Formula  Symmetry  System  Method  Remark  Result  experiment
SiSn  P-3m1  -  revPBE  doubtful  near-Fermi-level density of states (DOS, window half-width ≈ 0.2 eV) 0.278 states/eV per atom  -
rhombohedral Sn4C3Ge  R3m, rhombohedral  -  DFT-LDA  -  near-Fermi-level density of states (DOS, window half-width ≈ 0.2 eV) 0.188 states/eV per atom  -
AlB2-type TiB2  -  -2% biaxial strain in the (11-20) plane  r2SCAN meta-GGA  -  near-Fermi-level density of states (DOS, window half-width ≈ 0.2 eV) 0.116 states/eV per atom; E(ε) − E(0) 14.97 meV atom⁻¹; direction-averaged in-plane stress σ_ip (positive for tension) -14.26 GPa  -
orthorhombic NbMoN2  Imm2, orthorhombic  +3% biaxial strain in the (001) plane  DFT (PBE)  -  near-Fermi-level density of states (DOS, window half-width ≈ 0.2 eV) 0.383 states/eV per atom; E(ε) − E(0) 40.71 meV atom⁻¹; direction-averaged in-plane stress σ_ip (positive for tension) 19.47 GPa  -
orthorhombic FeNiB2  Amm2, orthorhombic  +1% biaxial strain in the (001) plane  DFT-LDA  -  near-Fermi-level density of states (DOS, window half-width ≈ 0.2 eV) 0.445 states/eV per atom; mean magnitude of the group velocity on the Fermi surface 3.102 10⁵ m/s; spin polarization near the Fermi level 6.72 %; largest atomic spin magnetic moment 1.097 μ_B  -
D022 Mn3Ga  I4/mmm, tetragonal  +3% uniaxial strain along [100]  DFT-LDA  -  near-Fermi-level density of states (DOS, window half-width ≈ 0.2 eV) 0.986 states/eV per atom; mean magnitude of the group velocity on the Fermi surface 2.492 10⁵ m/s; spin polarization near the Fermi level -40.19 %; largest atomic spin magnetic moment 2.247 μ_B  unstrained Mn3Ga (I4/mmm): ordered moment 2 μB (powder, for Mn, neutron diffraction)
monoclinic Pt3PdSi4  Pm, monoclinic  +1.5% uniaxial strain along [100]  RPBE+SOC  -  near-Fermi-level density of states (DOS, window half-width ≈ 0.2 eV) 0.247 states/eV per atom  -
Pt2NiGe2  Amm2  -  DFT (PBE)  -  near-Fermi-level density of states (DOS, window half-width ≈ 0.2 eV) 0.432 states/eV per atom  -
rhombohedral NdLa  R-3m, rhombohedral  -0.75% biaxial strain in the (0001) plane  DFT (PBE)  -  near-Fermi-level density of states (DOS, window half-width ≈ 0.2 eV) 2.689 states/eV per atom; mean magnitude of the group velocity on the Fermi surface 2.057 10⁵ m/s; spin polarization near the Fermi level 50.22 %; largest atomic spin magnetic moment 3.292 μ_B; E(ε) − E(0) 0.736 meV atom⁻¹; direction-averaged in-plane stress σ_ip (positive for tension) -0.401 GPa  -
rhombohedral SnNaTeSe  R3m, rhombohedral  at 8 GPa  DFT (PBE)  -  near-Fermi-level density of states (DOS, window half-width ≈ 0.2 eV) 0.334 states/eV per atom; mean magnitude of the group velocity on the Fermi surface 5.665 10⁵ m/s  -
hexagonal HfWN2  P-6m2, hexagonal  +2.4% biaxial strain in the (0001) plane, other dimensions held  DFT (PBEsol)  -  near-Fermi-level density of states (DOS, window half-width ≈ 0.2 eV) 0.343 states/eV per atom; mean magnitude of the group velocity on the Fermi surface 2.686 10⁵ m/s  -
WMoO6  P4/mmm  at 2.5 GPa  vdW-DF2  -  near-Fermi-level density of states (DOS, window half-width ≈ 0.2 eV) 0.122 states/eV per atom  -